Simulation summary

Formula & Symmetry & System & Theory & Remark & Result & experiment \\
\hline
orthorhombic Ba4 Fe1 O8 Ta1 & Cmmm & - & PBE+U & - & lattice constant a 5.805 Å; lattice constant b 13.40 Å; lattice constant c 5.802 Å & - \\
tetragonal Ba2 Bi1 O6 Ta1 & P4/mmm & at 6 GPa & PBE & - & lattice constant a 4.265 Å; lattice constant c 8.560 Å; density 8.110 g/cm³; mean distance to the nearest neighbour 2.247 Å; shortest distance from Ba to its first shell of neighbours 3.012 Å; longest distance from Ba to its first shell of neighbours 3.031 Å & - \\
VOBrI & - & sheet & PBE & doubtful & lattice constant a 3.797 Å & - \\
hexagonal Au1 Pt1 & P$\bar{6}$m2 & uniaxially strained by +0.5% along [0001] & r2SCAN & - & lattice constant a 2.799 Å; lattice constant c 4.853 Å; density 19.77 g/cm³; mean distance to the nearest neighbour 2.799 Å; shortest distance from Au to its first shell of neighbours 2.799 Å; longest distance from Au to its first shell of neighbours 2.915 Å & - \\
orthorhombic Ge1 Se1 Sn1 Te1 & Pmm2 & (001) in-plane biaxial strain of +0.75% & PBEsol & - & lattice constant a 4.184 Å; lattice constant b 5.955 Å; lattice constant c 4.429 Å; density 5.987 g/cm³; mean distance to the nearest neighbour 2.830 Å; shortest distance from Te to its first shell of neighbours 2.992 Å & - \\
orthorhombic Al1 As1 Bi1 In1 & Pmm2 & (100) in-plane biaxial strain of -2% & PBEsol & - & lattice constant a 4.411 Å; lattice constant b 4.324 Å; lattice constant c 6.098 Å; density 6.078 g/cm³; mean distance to the nearest neighbour 2.593 Å; shortest distance from As to its first shell of neighbours 2.525 Å & - \\
orthorhombic Nb5 Ru7 Ta1 Ti1 & Amm2 & - & PBE & - & lattice constant a 3.079 Å; lattice constant b 4.457 Å; lattice constant c 32.33 Å; density 10.49 g/cm³; mean distance to the nearest neighbour 2.661 Å; shortest distance from Ru to its first shell of neighbours 2.565 Å & - \\
rhombohedral Al1 Ga3 Sb4 & R3m & uniaxially strained by +1% along [0001] & PBE & - & lattice constant a 4.395 Å; lattice constant c 43.41 Å; density 4.962 g/cm³; mean distance to the nearest neighbour 2.696 Å; shortest distance from Al to its first shell of neighbours 2.696 Å; longest distance from Al to its first shell of neighbours 2.713 Å & - \\
millerite (NiS) & R3m & +1% biaxial strain in the (0001) plane & PBEsol & - & lattice constant a 9.508 Å; lattice constant c 3.070 Å; density 5.644 g/cm³; mean distance to the nearest neighbour 2.234 Å; shortest distance from Ni to its first shell of neighbours 2.234 Å; longest distance from Ni to its first shell of neighbours 2.509 Å & unstrained NiS (millerite, R3m): a = 9.62, c = 3.16 Å, density 5.5 g/cm³ (specific gravity) \\
trigonal Al1 Ga1 N2 & P3m1 & - & LDA & - & lattice constant a 3.124 Å; lattice constant c 5.061 Å; density 4.842 g/cm³; mean distance to the nearest neighbour 1.896 Å; shortest distance from Al to its first shell of neighbours 1.887 Å; longest distance from Al to its first shell of neighbours 1.893 Å & - \\
orthorhombic Ge2 O6 Sn1 & C222 & - & r2SCAN & - & lattice constant a 5.480 Å; lattice constant b 9.826 Å; lattice constant c 6.135 Å; density 3.619 g/cm³; mean distance to the nearest neighbour 1.753 Å; shortest distance from Sn to its first shell of neighbours 1.927 Å & - \\
monoclinic Mo1 O6 W1 & P2$_1$ & - & PBEsol & - & lattice constant a 3.900 Å; lattice constant b 7.601 Å; lattice constant c 7.427 Å; density 5.668 g/cm³; mean distance to the nearest neighbour 1.786 Å; β of the conventional cell 90.02 ° & - \\
monoclinic Pd1 Pt3 Si4 & Pm & (010) in-plane biaxial strain of +2% & PBEsol & - & lattice constant a 5.686 Å; lattice constant b 3.482 Å; lattice constant c 6.077 Å; density 11.10 g/cm³; mean distance to the nearest neighbour 2.439 Å; shortest distance from Pd to its first shell of neighbours 2.445 Å & - \\
rhombohedral Li1 Na1 Nb2 O6 & R3 & - & PBE & - & lattice constant a 5.323 Å; lattice constant c 15.10 Å; density 4.191 g/cm³; mean distance to the nearest neighbour 1.972 Å; shortest distance from Nb to its first shell of neighbours 1.888 Å; longest distance from Nb to its first shell of neighbours 2.138 Å & - \\
monoclinic Si8 Ta1 W3 & C2/m & - & PBE & - & lattice constant a 8.582 Å; lattice constant b 3.240 Å; lattice constant c 12.58 Å; density 9.505 g/cm³; mean distance to the nearest neighbour 2.634 Å; β of the conventional cell 107.0 ° & - \\
corundum-type In$_2$O$_3$ & R$\bar{3}$c & (0001) in-plane biaxial strain of +3.6% & PBE & - & lattice constant a 5.781 Å; lattice constant c 14.28 Å; density 6.694 g/cm³; mean distance to the nearest neighbour 2.198 Å; shortest distance from O to its first shell of neighbours 2.198 Å; longest distance from O to its first shell of neighbours 2.321 Å & unstrained In2O3 (α, corundum, R-3c): a = 5.487, c = 14.51 Å, density 7.3115 g/cm³ \\
rhombohedral Cd1 Fe3 Sn1 & R3m & (0001) in-plane biaxial strain of +1.5% & PBE & - & lattice constant a 5.376 Å; lattice constant c 19.76 Å; density 8.029 g/cm³; mean distance to the nearest neighbour 2.576 Å; shortest distance from Sn to its first shell of neighbours 2.700 Å; longest distance from Sn to its first shell of neighbours 3.107 Å & - \\
rhombohedral F6 Li1 Pt1 & R$\bar{3}$ & - & PBE & doubtful & lattice constant a 5.177 Å & a = 5.024, c = 13.623 Å \\
cubic As7 Ni16 V6 & Fm$\bar{3}$m & - & PBE & - & lattice constant a 11.29 Å & - \\
Ni2CuSn & Amm2 & at 3 GPa & PBE & - & lattice constant a 4.271 Å; lattice constant b 5.321 Å; lattice constant c 9.287 Å; density 9.431 g/cm³; mean distance to the nearest neighbour 2.563 Å; shortest distance from Cu to its first shell of neighbours 2.473 Å & - \\
4H-SiC & - & - & PBE & - & lattice constant a 3.094 Å; lattice constant c 10.13 Å; density 3.171 g/cm³; mean distance to the nearest neighbour 1.894 Å; shortest distance from C to its first shell of neighbours 1.893 Å; longest distance from C to its first shell of neighbours 1.905 Å & a = 3.079, c = 10.073 Å (4H), density 3.16 g/cm³ (4H) \\
rhombohedral Lu1 O6 Y3 & R3 & (0001) in-plane biaxial strain of +1.2% & PBE & - & lattice constant a 5.832 Å; lattice constant c 14.94 Å; density 6.084 g/cm³; mean distance to the nearest neighbour 2.241 Å; shortest distance from Y to its first shell of neighbours 2.248 Å; longest distance from Y to its first shell of neighbours 2.368 Å & - \\
hexagonal Cr1 N3 Ta2 & P$\bar{6}$m2 & at 4 GPa & LDA & - & lattice constant a 2.844 Å; lattice constant c 8.175 Å; density 13.22 g/cm³; mean distance to the nearest neighbour 2.115 Å & - \\
hexagonal Hf1 N2 Nb1 & P$\bar{6}$m2 & at 5 GPa & PBEsol & - & lattice constant a 3.005 Å; lattice constant c 5.466 Å; density 11.63 g/cm³; mean distance to the nearest neighbour 2.198 Å; shortest distance from Hf to its first shell of neighbours 2.230 Å; longest distance from Hf to its first shell of neighbours 2.230 Å & - \\